When Co2Ag2AlAs (P3m1) is calculated with GGA-PBE, the average volume per atom is 15.4 Å^3/atom.
When Ba2TiPbO6 (Fm-3m) is calculated with r²SCAN (remark: doubtful), the directional harmonic mean hole mass ⟨1/mh*⟩⁻¹ is 1.225 m0.
We ran vdW-DF on TaNb3Co8 (P3m1) (no spin) (remark: doubtful: it includes the strain energy of another functional's geometry) and found that its energy relative to the ferromagnetically initialized state is 2.98 meV per Co atom.
When bixbyite indium(III) oxide (Ia-3) (-2% equibiaxial strain in (001)) is calculated with PET-OMAD-S (machine-learned potential), the strain energy per atom is 7.777 meV per atom and the average in-plane stress (tensile positive) is -4.874 GPa.
We ran MACE-MPA-0 (machine-learned potential) on ZrTaCSi (R3m) and found that its elastic stiffness coefficient c44 is 44.66 GPa, its Poisson's ratio from the Hill-averaged bulk and shear moduli is 0.332, its speed of sound (longitudinal, polycrystalline) is 4.758 km s⁻¹, its aggregate shear-wave velocity VS is 2.388 km s⁻¹ and its elastic-constant Debye temperature TD is 323.1 K.
When Nb3AsP2 (Cm) (Cm configuration, 50% heteroatomic pairs) is calculated with GGA-PBE (remark: doubtful: it includes the strain energy of another functional's geometry), the total energy minus that of the Cm configuration in which 25% of pairs are unlike is 3.583 meV per atom.
When ReMn2O6 (P42/mnm) is calculated with r²SCAN, the theoretical gap between occupied and unoccupied bands at the sampled k-points (may overestimate the band gap, reported as 0 below 0.1 eV) is 0.00 eV.
We ran LDA on Co3Cu3Sb2 (P4mm) and found that its electronic density of states near the Fermi level (within about 0.2 eV) is 0.840 states/eV per atom and its maximum site-projected spin moment is 0.000 μB.
We ran GGA-PBEsol on α-tellurium dioxide and found that its enthalpy of formation is -1.12 eV per atom. Measurements on TeO2 (P43212) find a formation enthalpy of -322.6 kJ/mol, or -1.115 eV/atom (298 K).
We ran PET-OMAD-S (machine-learned potential) on scandium aluminate (R32) (+0.5% uniaxial strain parallel to [0001]) and found that its average volume per atom is 10.1 Å^3/atom. In the lab, unstrained ScAlO3 (Pnma) shows a volume of 9.30 Å³/atom (diffraction).
We ran PET-OMAD-S (machine-learned potential) on Sn3Ge (P-4m2) (-1.6% equibiaxial strain in (001)) (remark: without LO-TO splitting) and found that its top zone-centre optical mode is 213 1/cm.
When zinc silicon nitride (P3m1) (applied [11-20]–[1-100] shear of +0.75%) is calculated with GGA-PBE, the mean nearest-neighbour distance is 1.794 Å, the distance from zinc to the closest atom in its first coordination shell is 1.955 Å and the maximum first-shell Zn–neighbour separation r_max is 2.118 Å.
When potassium tetrabromoplatinate (P4/mmm) (+2.4% equibiaxial strain in (001)) is calculated with GGA-PBE, the εzz (z normal to the (001) plane) is -1.238 %.
When Sb2SeTe2 (R3m) is calculated with PBE+D3(BJ), the B0 is 42 GPa. In the lab, Sb2SeTe2 (R-3m) shows a bulk modulus of 44 GPa (powder, high-pressure X-ray diffraction).
We ran GGA-PBE on rutile germania (P42/mnm) (remark: doubtful) and found that its ε(0) is 15.3. When it is measured, the static permittivity is 14.5 (single crystal, in the basal plane, infrared reflectance).
We ran EAM (force field) on AuCu2 (P-3m1) (-3% uniaxial deformation along [0001], cell otherwise fixed) (remark: without LO-TO splitting) and found that its top zone-centre optical mode is 289 1/cm.
When a sheet of Re2Te3S is calculated with GGA-PBEsol, the electronic density of states near the Fermi level (within about 0.2 eV) is 0.229 states/eV per atom.
When Nb3As (Pm-3n) (applied [001]–[110] shear of +1.12%) is calculated with GGA-PBEsol (remark: doubtful), the electronic density of states near the Fermi level (within about 0.2 eV) is 0.455 states/eV per atom.
We ran PET-OMAD-S (machine-learned potential) on Ti2PBr (P-6m2) (+1% equibiaxial strain in (0001)) and found that its strain energy per atom is 1.046 meV per atom and its average in-plane stress (tensile positive) is 0.977 GPa.
When Cs2AgScCl6 (P-3m1) is calculated with HSE06, the theoretical bandgap is 4.43 eV.
We ran GGA-PBEsol on perovskite-type YRh3B (Pm-3m) (+3% equibiaxial strain in (110)) and found that its average volume per atom is 14.8 Å^3/atom. In the lab, unstrained YRh3B (Pm-3m) shows a volume of 14.44 Å³/atom (diffraction).
We ran GGA-PBEsol on Ag3In (Pm-3m) (at the lattice parameters of Cd3In) and found that its mean nearest-neighbour distance is 3.144 Å and its average nearest-neighbor distance at the 12-coordinate Ag site is 3.144 Å.
When CoAg2Al (P3m1) (under 5 GPa pressure) is calculated with LDA, the average volume per atom is 13.8 Å^3/atom.
When ZrMoS4 (P-6m2) (+1.6% uniaxial strain parallel to [0001]) is calculated with PBE+D3(BJ) (remark: doubtful), the electronic density of states near the Fermi level (within about 0.2 eV) is 0.163 states/eV per atom.